Simulation summary

DFT-PBEsol run on trigonal In2AlP3 (space group P3m1) finished: computed band gap = 1.17 eV
DFT-r2SCAN run on rhombohedral LaGaO3, initial structure: R3c finished: computed band gap = 4.08 eV; vs lab value: LaGaO3 (Pnma): band gap = 4.4 eV